Simulation summary

Formula; Symmetry; Case; Method; Remark; Result; measured
ordered Hg₀.₅Zn₀.₅Se; P3m1, trigonal; P3m1 ordered phase, 38% dissimilar pairs; DFT-r2SCAN; -; average volume per atom 26 Å³/atom; -
PtSn2; I4/mmm; on the lattice of PtBi2; PBE+D3(BJ); -; "density of states N(E) averaged over approximately EF ± 0.2 eV 0.550 states/eV per atom; ⟨vF⟩ 7.652 10⁵ m/s"; -
Pt₃FeCo₄; I4/mmm, tetragonal; -; DFT-PBEsol; -; maximum spin magnetic moment on a single atom 2.915 Bohr magnetons; -
Gd2Cu9Al; Cmmm; -; PBE+U; -; formation enthalpy -0.2 eV/atom; -
cubic perovskite NbBaO₃; Pm-3m, cubic; -; DFT-PBE; -; density of states N(E) averaged over approximately EF ± 0.2 eV 0.258 states/eV per atom; -
Al₁₁Ni₂TaTi₂; P4mm, tetragonal; (100) biaxial strain, ε = +3%; EAM (force field); -; average volume per atom 16 Å³/atom; -
Al₇YN₈; P3m1, trigonal; -; TASK; -; theoretical min. direct gap 3.678 eV; -
W₂Zr; Fd-3m, cubic; (001) biaxial strain, ε = -1.2%; DFT-PBE; -; average volume per atom 18 Å³/atom; unstrained W2Zr (Fd-3m): volume 18.51 Å³/atom (diffraction)
titanium orthosilicate; Cmmm, orthorhombic; -; WC; -; average volume per atom 9 Å³/atom; -
lanthanum lutetium oxide; P3m1, trigonal; (0001) biaxial strain, ε = -0.8%; SCAN; -; "total energy per atom referenced to zero strain 1.665 meV per atom; mean in-plane normal stress in the tension-positive convention -2.290 GPa"; -
TiZrSr₂O₆; P4/mmm, tetragonal; -; DFT-PBE; -; wavenumber of the lowest-lying optical phonon at the Brillouin zone centre (negative if imaginary) -273.6 1/cm; -
Y2Sc3InN6; Cm; -; DFT (LDA); -; electron effective mass 0.24 m₀; -
Ge2Sb2S5; Cm; +1.6% uniaxial strain along [001], other dimensions held; PET-OMAD-S (machine-learned potential); -; "total energy per atom referenced to zero strain 1.353 meV per atom; uniaxial stress (+ tensile, − compressive) 1.069 GPa"; -
W3MoO12; P4mm; +0.75% biaxial strain in the (001) plane; DFT-PBEsol; -; lattice strain perpendicular to the (001) planes -0.617 %; -
Ca₃GeO; Pm-3m, cubic; in the unit cell of Ca₃PbO; DFT-PBEsol; without LO-TO splitting; highest phonon wavenumber at q = 0 (without LO–TO splitting) 287 1/cm; -
Al₂Fe₂ZrHf; P-62m, hexagonal; -; DFT-PBEsol; -; formation enthalpy -0.4 eV/atom; -
Ta₂YLuO₈; C2, monoclinic; -; DFT-PBEsol; -; average volume per atom 12 Å³/atom; -
TiHfN; Pmn2₁, orthorhombic; (010) biaxial strain, ε = +2.4%; DFT-PBEsol; -; average volume per atom 14 Å³/atom; -
ordered Sn₀.₅Ge₀.₅O; Cmc2₁, orthorhombic; -; TASK; -; hole effective mass mh* harmonically averaged over directions 0.928 m₀; -
ZnTi₄SiC₂; P-6m2, hexagonal; -; DFT-PBE; -; average volume per atom 13 Å³/atom; -
Ag2CuBi; P3m1; -; BLYP; -; density of states N(E) averaged over approximately EF ± 0.2 eV 0.364 states/eV per atom; -
Cu₅Pt; C2/m, monoclinic; -; DFT-PBE; -; D(EF) 0.360 states/eV per atom; -
SiGe5N8; Pm; -; HSEsol; -; theoretical min. direct gap 3.676 eV; -
CuCo₃WTa; R3m, rhombohedral; (0001) biaxial strain, ε = +0.5%; DFT-PBEsol; -; density of states N(E) averaged over approximately EF ± 0.2 eV 1.289 states/eV per atom; -